Computed values

At the PBE level, EuSe2 (I4/mcm) shows a unit cell dimension a of 6.372 Å and a cell length c of 7.697 Å. When EuSe2 (I4/mcm) is measured, a = 6.396, c = 7.859 Å (tetragonal, single crystal, 273 K, single-crystal X-ray diffraction).